formula; space group; case; experimental value; theory; remark; result
Sc₅As₄Te; Immm; -; -; DFT-r2SCAN; -; volume per atom 21.5 A^3/atom
Al₃Cu₃Ag; I4mm; -; -; MS-PBEl; -; electronic DOS in a window of about ±0.2 eV centered on the Fermi energy 0.199 states/eV per atom
PbHgNaSb; F4̄3m; -; -; MACE-MPA-0 (machine-learned potential); -; softest optical mode frequency at q = 0 (negative if unstable) 50.19 cm^-1
C₂₈H₁₆S₂; P2₁/c; under 6 GPa pressure; C28H16S2 (P21/c): a = 12.339, b = 4.748, c = 16.949 Å (single crystal, 113 K, single-crystal X-ray diffraction, on the paper's own axes); r2SCAN+D3(BJ); -; "lattice constant a 11.72 Å; lattice parameter b 4.346 Å; c 15.21 Å; mass density 1.871 g/cm³; average nearest-neighbor distance 1.186 Å; shortest bond length from S to its first coordination sphere 1.729 Å"
C₈H₁₂Cl₄N₄O₂V₂; P1̄; under 1 GPa pressure; -; SCAN+rVV10; -; highest spin moment of any atom 1.006 μ_B
Zn₂CoMn; I4/mmm; under 3 GPa pressure; -; DFT-HSE06; -; volume per atom 13.4 A^3/atom
AlGa₇Te₂Se₆; P3m1; -1% [11̄00] uniaxial strain; -; PET-MAD-S 1.6+D3(BJ) (machine-learned potential); -; volume per atom 25.7 A^3/atom
Cu4NiCd; P4/mmm; -; -; DFT (LDA); -; electronic DOS in a window of about ±0.2 eV centered on the Fermi energy 0.352 states/eV per atom
TiMn4In; F-43m; -; -; DFT-PBEsol; -; net magnetization 0.28 μ_B/atom
Mo₂PbCaO₈; I4̄; -; -; BEEF-vdW; -; volume per atom 14.8 A^3/atom
PbSnSe₂; -; freestanding sheet, in the SnHgSe₂ lattice; -; HSE06@PBE; -; calculated min. direct gap 1.212 eV
Fe₃ScB₂; P6/mmm; -; -; DFT-r2SCAN; -; net magnetization 0.78 μ_B/atom
C4H4I2ZnN2; C2/c; -; -; rVV10; -; softest optical mode frequency at q = 0 (negative if unstable) 26.14 cm^-1
NiCuRb₂Cl₆; P3̄m1; +2% biaxial strain parallel to (0001); -; DFT-PBEsol; doubtful; "total energy per atom referenced to zero strain 2.221 meV/atom; average in-plane normal stress (+ tensile, − compressive) 0.780 GPa"
AlIn₂P₂As; I4/mmm; -; -; BEEF-vdW; -; calculated E_gap 0.00 eV
GeTiO₃; Pm3̄m; -; -; MACE-MPA-0 (machine-learned potential); without LO-TO splitting; highest phonon wavenumber at q = 0 (without LO–TO splitting) 521 cm^-1
CuAuPb₂S₂F₂; P4̄m2; -; -; SevenNet-0 (machine-learned potential); -; volume per atom 18.3 A^3/atom
Lu3In5; Cmmm; on the lattice of Sc3In5; -; DFT-PBEsol; -; elastic Debye temperature θ_D 246.4 K
SnMo₂S₆; P3̄m1; -; -; rev-vdW-DF2; -; electronic DOS in a window of about ±0.2 eV centered on the Fermi energy 0.285 states/eV per atom
Ir₇V; P6̄m2; -; -; DFT-r2SCAN; -; volume per atom 14.0 A^3/atom
Ir₆CrZr; P4/mmm; -; -; MACE-MPA-0 (machine-learned potential); -; bulk elastic modulus 295 GPa
orthorhombic CoMnSi; -; +3% equibiaxial strain in (001), other strain components zero; unstrained CoMnSi (Pnma): ordered moment = 2.6 μB (for Mn, 4.2 K, neutron diffraction); DFT-PBEsol; -; "electronic DOS in a window of about ±0.4 eV centered on the Fermi energy 0.649 states/eV per atom; spin polarization near the Fermi level -25.70 %; highest spin moment of any atom 2.883 μ_B; total energy per atom referenced to zero strain 22.96 meV/atom; average in-plane normal stress (+ tensile, − compressive) 10.22 GPa"
SeF6; Im-3m; at 6 GPa; -; vdW-DF; -; softest optical mode frequency at q = 0 (negative if unstable) -117.3 cm^-1
AlPd₆Hf; Amm2; -; -; DFT-r2SCAN; -; electronic DOS in a window of about ±0.4 eV centered on the Fermi energy 0.434 states/eV per atom
C₂₀H₁₈N₄; P1̄; -; -; rVV10; -; ΔH_f -0.06 eV atom⁻¹
AlCo₅; P6̄2m; under 4 GPa pressure; -; DFT-PBEsol; -; "electronic DOS in a window of about ±0.2 eV centered on the Fermi energy 1.267 states/eV per atom; spin polarization near the Fermi level -63.01 %; highest spin moment of any atom 1.364 μ_B; E_MCA (positive: easy axis, negative: easy plane) 0.000 meV/atom; magnetocrystalline anisotropy energy density (positive for an easy axis) 0.001 MJ/m³; μ_orb of the most magnetic element 0.064 μ_B"
TiNb₇; I4/mmm; -; -; HSEsol; doubtful: the k-mesh, or the interpolation on it, may be too coarse; "G_VRH 23.39 GPa; VRH-averaged elastic modulus E 67.25 GPa; elastic tensor component C11 213.2 GPa; elastic tensor component C12 178.3 GPa; elastic tensor component C44 9.69 GPa"
Al₃Ni₂Co₃Ti₂; P4mm; under 4 GPa pressure; -; DFT-PBEsol; -; volume per atom 11.7 A^3/atom
Ti2Ag; Fmmm; -; -; EAM (force field); -; volume per atom 17.9 A^3/atom
PtSn₂Se₆; C2/m; -2% biaxial strain parallel to (001); -; DFT (LDA); -; calculated E_gap 0.43 eV
NiTiSi₃; Cmmm; -; -; PET-OMat-S (machine-learned potential); without LO-TO splitting; highest phonon wavenumber at q = 0 (without LO–TO splitting) 532 cm^-1
ZrNi2Zn3; P6/mmm; -; -; DFT (LDA); -; volume per atom 13.2 A^3/atom